DFT results

trigonal Cu₂InGaO₄ [P3̄m1], neutral O self-interstitial (Oᵢ), 32-atom supercell, referenced to the pure elements; MACE-MPA-0 (machine-learned potential); formation energy: -0.33 eV
α-cristobalite silica, (001) facet, film thickness 7.1 Å; r²SCAN; electron affinity: 4.35 eV [measured: SiO2 (amorphous): electron affinity 0.9 eV (298 K)]
2H epsilon-gallium selenide, two-dimensional crystal, 1L; PET-OMat-S+D3(BJ) (machine-learned potential); formation energy: -0.50 eV per atom
cubic CsKSe [F4̄3m], (110) facet, film thickness 11.3 Å; PBEsol; electron affinity: 1.60 eV
rhombohedral scandium aluminate (ScAlO₃) [R3̄], neutral Al vacancy (VAl), 40-atom supercell, referenced to the pure elements; PBEsol (remark: doubtful: it includes the strain energy of another functional's geometry); formation energy: 12.37 eV
rhombohedral sodium bismuth sulfide (NaBiS₂) [R3̄m], (112̄0) facet, film thickness 4.1 Å; PBE; mean distance to the nearest neighbour: 2.589 Å; distance between the film's outermost nuclei: 1.696 Å; shortest distance between two atoms: 2.537 Å
TiVO4 [P-421m], (100) surface, 6.9 Å film; SevenNet-0 (machine-learned potential); surface energy: 0.60 J/m²
PbSnSTe [R3m], (11-20) surface, 6.5 Å film; HSE06; electron affinity: 3.88 eV
tetragonal Pb₃ZrTi₂O₉ [P4mm], substitutional Ga on the Pb site (GaPb) (site 1 of 3), 1 in every 6 substituted; PBEsol; lattice constant a: 3.920 Å; lattice constant c: 12.89 Å; mean distance from the doped site to its 4 nearest neighbours: 2.100 Å; change in volume per atom: 0.670 %
wurtzite Si₀.₅Ge₀.₅, neutral Ge vacancy (VGe), 36-atom simulation cell, Ge-rich chemical potentials; PBEsol (remark: doubtful: it includes the strain energy of another functional's geometry); formation energy: 3.15 eV
Ga2TeSe, sheet; PET-OMAD-S+D3(BJ) (machine-learned potential); mean in-plane Young's modulus of the sheet: 62.68 N/m
tetragonal In₃P₂As [I4/mmm], (100) facet, film thickness 3.9 Å; r²SCAN; work function: 4.66 eV
monoclinic Na₃HF₂ [C2/m], (100) facet, film thickness 10.0 Å; HSE06@PBE; ionization potential: 5.32 eV
monoclinic Zr₆CN₅ [P2/m], neutral C-on-N antisite (CN) (site 2 of 3), 24-atom simulation cell; PBEsol; density of states within about 0.4 eV of the Fermi level: 0.266 states/eV per atom
orthorhombic platinum digermanide (PtGe₂) [Pnnm], (001) facet, film thickness 4.4 Å; PBE; work function: 4.73 eV
rhombohedral ordered Mg₀.₅Cd₀.₅S [R3̄m], (112̄0) facet, film thickness 15.2 Å; PBE; ionization potential: 5.17 eV
tetrataenite (FeNi), (110) facet, film thickness 3.5 Å; PBE; density of states within about 0.2 eV of the Fermi level: 1.036 states/eV per atom; spin polarisation near the Fermi level: -66.69 %; largest spin moment on one atom: 2.903 μB
rhombohedral Cu₃TaSe₃S [R3m]; PBEsol; calculated band gap: 1.57 eV
orthorhombic Ni₃GeSi₂ [Pmmn], (001) facet, film thickness 4.8 Å; PBE; work function: 4.37 eV
AgCuAl [I4mm]; PBE; density of states within about 0.2 eV of the Fermi level: 0.233 states/eV per atom; mean Fermi velocity: 10.85 10⁵ m/s; shear modulus (Hill average): 31.16 GPa; Young's modulus (Hill average): 85.45 GPa; elastic constant C11: 122.6 GPa; elastic constant C12: 112.9 GPa
TiSi2-type titanium digermanide; PBEsol; volume: 15.5 Å³ per atom [measured: volume 15.97 Å³/atom (diffraction)]
monoclinic TaVCN [Cm]; MACE-MPA-0 (machine-learned potential); formation energy: -0.58 eV per atom
trigonal silver gallium oxide (AgGaO₂) [P3m1], (112̄0) facet, film thickness 9.6 Å; PBE (remark: doubtful: the cells may differ in a second way, such as a distortion that only some of them made, so their differences needn't come from the stated change); surface energy: 0.02 J/m²
FeB-type titanium monosilicide, (100) facet, film thickness 13.1 Å; r²SCAN; density of states within about 0.2 eV of the Fermi level: 0.479 states/eV per atom
monoclinic CoNiGeSi [P2₁], (001) facet, film thickness 4.5 Å; PBE; work function: 4.40 eV
rhombohedral chromium(III) fluoride (CrF₃) [R3̄c], substitutional Zn on the Cr site (ZnCr), 1 in every 8 substituted; r²SCAN; calculated widest gap near the Fermi level: 2.006 eV; calculated gap between filled and empty levels: 0.000 eV
rhombohedral cadmium sulfide (CdS) [R3m]; LDA; calculated widest gap near the Fermi level: 0.895 eV; calculated gap between filled and empty levels: 0.895 eV [measured: CdS (P63mc): band gap 2.42 eV (bulk)]
HfZrSe2Te2 [P2/m]; PBE+D3(BJ); density of states within about 0.2 eV of the Fermi level: 0.220 states/eV per atom
tetragonal LaNiBP [P4/nmm], (100) facet, film thickness 12.1 Å; PBE; work function: 3.06 eV
LiLaIn6 [P4/mmm]; PBEsol; density of states within about 0.4 eV of the Fermi level: 0.483 states/eV per atom
tetragonal PNbS₄ [I4̄], (100) facet, film thickness 5.6 Å; PBE (remark: doubtful: it includes the strain energy of another functional's geometry); surface energy: 0.14 J/m²
cubic indium bismuthide (InBi) [F4̄3m], (110) facet, film thickness 7.1 Å; PET-OMat-S (machine-learned potential); surface energy: 0.25 J/m²